DFT results

TaGa3 (I4/mmm) / vdW-DF / atomic volume 17.0 Å^3/atom [measured: volume 16.05 Å³/atom (diffraction)]
HfWMoC3 (P3m1, trigonal) / DFT-PBEsol / atomic volume 10.8 Å^3/atom